First-principles data

[PBE+D3] strontium nitride Sr2N (No. 166), B_N, 8.33% B: density of electronic states g(E) within roughly 0.4 eV on either side of the Fermi level = 0.454 states/eV per atom
[TPSS] Sn2SiGeO8 (Imm2) (remark: doubtful: it includes the strain energy of another functional's geometry): E_form = -1.9 eV/atom
[r2SCAN] anti-NiAs-type NbN, (10-10) surface, 7.7 Å film: density of electronic states g(E) within roughly 0.2 eV on either side of the Fermi level = 0.427 states/eV per atom
[PBE+D3(BJ)] Sb2Se2Te (No. 166), isolated sheet, 2 layers: E_vac − E_CBM = 4.7 eV
[PBE] Tl (No. 194), (0001) surface, 5.6 Å film: vacuum work function = 3.7 eV; vs observed: Tl (P63/mmc): work function = 3.84 eV (contact potential difference)
[SevenNet-l3i5 (machine-learned potential)] cubic TiSrO3 (No. 221), V_Sr^{×}, 40-atom cell, from the pure elements: E_form = 8.1 eV
[PBE] V2TiZr5C4N4 (No. 10): mean atomic volume = 11 Å³ per atom
[r2SCAN+D3(BJ)] NbMo2WSe8 (Pmm2): E_form = -0.8 eV/atom
[LDA] GeSi2N4 (No. 11), (010) surface, 7.4 Å film: surface formation energy = 2.9 J/m2
[PBEsol] platinum lead oxide Pt2PbO4 (No. 2), Ag_Pt (site 3 of 4), 1 in 8: density of electronic states g(E) within roughly 0.4 eV on either side of the Fermi level = 0.340 states/eV per atom
[PBEsol] Zn6S4SeTe (No. 156), V_Zn^{×} (site 4 of 6), 36-atom cell (remark: doubtful): total spin magnetic moment of the cell = 0.105 μ_B, max. atomic spin moment m_s = 0.015 μ_B
[LDA] scandium aluminum nitride Sc5AlN6 (No. 12) (remark: doubtful: it includes the strain energy of another functional's geometry): E_form = -2.2 eV/atom
[PBE] zinc gallium selenide ZnGa2Se4 (No. 82), under +3% of biaxial strain in the (001) plane: a-axis length = 5.799 Å, c = 10.77 Å; vs observed: unstrained ZnGa2Se4 (defect chalcopyrite, I-4): a = 5.496, c = 10.99 Å (298 K, structure uncertain)
[PBEsol] intermetallic Fe2NiAl3 (No. 164): crystal density = 6.067 g cm⁻³, mean nearest-neighbour (NN) spacing = 2.448 Å, a-axis length = 4.021 Å, c = 4.912 Å, mean bond length at the Fe site for 8-fold coordination = 2.457 Å, mean bond length at the Ni site for 8-fold coordination = 2.468 Å
[SCAN] ZrLi2TeO6 (No. 146): theoretical largest spacing between adjacent energy levels near the Fermi level = 3.628 eV, theoretical energy gap between occupied and unoccupied states = 3.628 eV; vs observed: band gap = 4.06 eV
[PBE] tetragonal ZrOS (No. 129), (101) surface, 9.3 Å film: IP = 5.4 eV
[r2SCAN+rVV10] α-GeS: theoretical E_gap = 1.2 eV; vs observed: band gap = 1.77 eV (298 K)
[MACE-MPA-0 (machine-learned potential)] ZnSiN2 (No. 156), Ge_N (next to 3 Si and 1 Zn), 1 in 18: substitution energy E_sub = 3.7 eV
[PBE+D3(BJ)] rock salt KF, (001) surface, 8.1 Å film: E_vac − E_CBM = 0.9 eV
[r2SCAN] GaP (R-3m), neutral P interstitial, 28-atom cell: theoretical energy gap between occupied and unoccupied states = 0.000 eV
[PBEsol] lanthanum nickel zinc oxide La2NiZnO6 (No. 148), Ni_Zn^{×}, 40-atom cell: theoretical energy gap between occupied and unoccupied states = 0.000 eV
[GFN1-xTB (tight binding)] In10AlGaN12 (I-42m): Hill-averaged shear modulus G_H = 32.57 GPa, Hill Young's modulus E_H = 86.01 GPa, highest phonon frequency at q = 0 for the cell used in the calculation = 461.8 cm-1, In5AlN6–In5GaN6 mixing energy (P-4m2 endmembers as reference) = -2.181 meV per atom, Poisson's ratio (Hill) = 0.320, empirical Vickers hardness estimate = 4.918 GPa
[HSE06@PBE] HfSiC2 (P63mc), (11-20) surface, 6.7 Å film: theoretical E_gap = 1.8 eV
[PBEsol] titanium niobium nitride TiNbN2 (No. 123): a-axis length = 3.044 Å, c = 4.295 Å, crystal density = 7.040 g cm⁻³, mean nearest-neighbour (NN) spacing = 2.148 Å, mean bond length at the N site for 6-fold coordination = 2.151 Å
[HSE06@PBE] 2H-WTe2, isolated sheet, 2 layers: theoretical E_gap = 1.4 eV; vs observed: WTe2 (Pmn21): band gap = 0.07 eV (nanostructure, 1 layer, micro-focus laser ARPES at 30-40 K)
[TPSS] WMoS2O2, sheet: IP = 5.6 eV
[r2SCAN+D3(BJ)] L12 LiAu3, (111) surface, 9.2 Å film: vacuum work function = 4.6 eV
[HSE06@PBE] tungsten molybdenum telluride WMoTe4 (No. 8), isolated sheet, 1 layer: E_vac − E_CBM = 3.2 eV
[PBE] Nb2GaC MAX phase (P63/mmc), B substituting for C, 1 in 8: substitution energy E_sub = 0.3 eV
[PBEsol] Mo7W (Im-3m), Ta substituting for W, 1 in 4: density of electronic states g(E) within roughly 0.4 eV on either side of the Fermi level = 0.621 states/eV per atom
[LAK] TiMo3C2N2 (P-3m1), O substituting for C, 25% O: density of electronic states g(E) within roughly 0.4 eV on either side of the Fermi level = 0.389 states/eV per atom
[PBE] intermetallic Mo2Cr (No. 139), (110) surface, 8.7 Å film (remark: doubtful): density of electronic states g(E) within roughly 0.2 eV on either side of the Fermi level = 1.057 states/eV per atom